First-principles data

compound  space group  system  expt.  functional  remark  result
cubic Na3SbSe4  #217  -  a = 7.501 Å (cubic, synchrotron powder XRD)  HSE06  -  density 3.979 g cm⁻³; average nearest-neighbor distance ⟨dNN⟩ 2.704 Å; a-axis lattice constant 7.506 Å; mean Sb-site bond distance (CN = 4) 2.479 Å
HfPdNi2Ge2  #99  +3% (001) biaxial strain, out-of-plane dimension fixed  -  HSE06  -  theoretical Eg 0.00 eV
Zn2Ni3Si  #166  -  -  GGA-PBEsol  -  cell volume per atom 11.9 Å^3/atom
PbSi2CGe2  Imm2  -  -  GGA-PBEsol  without LO-TO splitting  highest-frequency Γ mode without LO–TO splitting 922 cm^-1